{"compound": "SbTeI", "space_group": "C2/m, no. 12", "system": "structure relaxed with r2SCAN+rVV10", "method": "B3LYP", "remark": "it relaxed far from the starting structure", "computed least direct gap [eV]": 2.01}
{"compound": "rock-salt AgCl", "space_group": "Fm-3m", "experiment": "smallest direct gap 5.1 eV (roughly, at an unstated temperature, from the absorption edge)", "method": "revPBE+D3", "computed least direct gap [eV]": 3.18}
{"compound": "LiH", "space_group": "Fm-3m", "system": "on the r2SCAN structure", "method": "DD-RSH-CAM", "computed least direct gap [eV]": 5.09}
{"compound": "defect chalcopyrite HgIn2Te4", "experiment": "band gap 0.86 eV", "method": "vdW-DF2", "computed least direct gap [eV]": 0.18}
{"compound": "farringtonite Mg3(PO4)2", "method": "B3LYP", "computed least direct gap [eV]": 7.32}
{"compound": "zinc-blende CuCl", "space_group": "F-43m, no. 216", "system": "at the r²SCAN equilibrium geometry", "experiment": "band gap 3.35 eV", "method": "an optimally tuned hybrid with spin-orbit coupling", "computed least direct gap [eV]": 3.41}
{"compound": "Cs2SnI6", "space_group": "Fm-3m, no. 225", "method": "r2SCAN+rVV10, corrected for spin-orbit coupling", "computed least direct gap [eV]": 0.18}
{"compound": "tetragonal BaWO4", "system": "at the r²SCAN equilibrium geometry", "method": "r2SCAN0", "computed least direct gap [eV]": 7.47}
{"compound": "LaRhO3", "space_group": "Pnma, no. 62", "system": "at the r²SCAN equilibrium geometry", "experiment": "band gap 1.35 eV", "method": "DD-RSH-CAM with spin-orbit coupling", "computed least direct gap [eV]": 2.57}
{"compound": "B1 YN", "system": "at the r²SCAN equilibrium geometry", "experiment": "smallest direct gap 1.45 eV (powder, optical absorption edge)", "method": "DD-r2SCANH with spin-orbit coupling", "computed least direct gap [eV]": 1.55}
{"compound": "K3NaSn3Se8", "space_group": "P4/nbm, no. 125", "system": "structure relaxed with r2SCAN+rVV10", "method": "B3LYP", "computed least direct gap [eV]": 2.70}
{"compound": "NaBaP3O9", "space_group": "P212121", "system": "on the r2SCAN structure", "method": "hybrid DFT (HSE06)", "computed least direct gap [eV]": 7.46}
{"compound": "α-Dy2S3", "system": "at the r²SCAN equilibrium geometry", "experiment": "band gap 1.77 eV (orthorhombic)", "method": "PBEsol-1/2", "remark": "4f levels left out", "computed least direct gap [eV]": 2.15}
{"compound": "EuZn2P2", "space_group": "P-3m1, no. 164", "method": "r2SCAN0", "computed least direct gap [eV]": 2.32}
{"compound": "bromargyrite (AgBr)", "system": "at the r²SCAN equilibrium geometry", "experiment": "AgBr (phase not stated): smallest direct gap 4.44 eV (4.2 K, exciton peak plus binding energy, optical absorption)", "method": "HSE06 with spin-orbit coupling", "computed least direct gap [eV]": 3.58}
{"compound": "NaMnF3", "space_group": "Pnma", "method": "optB88-vdW", "computed least direct gap [eV]": 2.48}
{"compound": "Cu2ZnSiS4", "space_group": "Pmn2_1, no. 31", "system": "at the r²SCAN equilibrium geometry", "experiment": "smallest direct gap 3.39 eV (wurtz-stannite, single crystal, E perpendicular to c, extrapolated to 0 K, piezoreflectance)", "method": "DD-r2SCANH with spin-orbit coupling", "computed least direct gap [eV]": 2.87}
{"compound": "lanthanum orthoferrite (LaFeO3)", "system": "structure from r2SCAN with a Hubbard U correction", "method": "hybrid DFT (HSE06)", "computed least direct gap [eV]": 3.65}
{"compound": "2H-SnS2", "space_group": "P-3m1, no. 164", "system": "structure relaxed with r2SCAN+rVV10", "experiment": "smallest direct gap 2.88 eV (CdI2 type (C6), direct transition, optical absorption)", "method": "G₀W₀@r2SCAN, plus r2SCAN's shift by spin-orbit coupling", "computed least direct gap [eV]": 2.99}
{"compound": "defect chalcopyrite CdGa2S4", "space_group": "I-4", "system": "on the r2SCAN structure", "experiment": "smallest direct gap 3.44 eV (direct, optical absorption)", "method": "G₀W₀@PBE", "computed least direct gap [eV]": 3.43}
{"compound": "CrBr3", "space_group": "R-3, no. 148", "experiment": "optical gap 1.48 eV (1.6 K, photoluminescence)", "method": "HSEsol", "computed least direct gap [eV]": 3.20}
{"compound": "Zn2In2S5", "space_group": "R3m, no. 160", "experiment": "band gap 2.5 eV (IIIa, 300 K, direct, E perpendicular to c, reflection)", "method": "HSE06+D3", "computed least direct gap [eV]": 1.09}
{"compound": "Na3MoO4Cl", "space_group": "P4/nmm, no. 129", "system": "at the r²SCAN equilibrium geometry", "method": "G₀W₀@r2SCAN", "computed least direct gap [eV]": 7.51}
{"compound": "BaTi4O9", "space_group": "Pmmn, no. 59", "method": "revPBE+D3", "computed least direct gap [eV]": 3.10}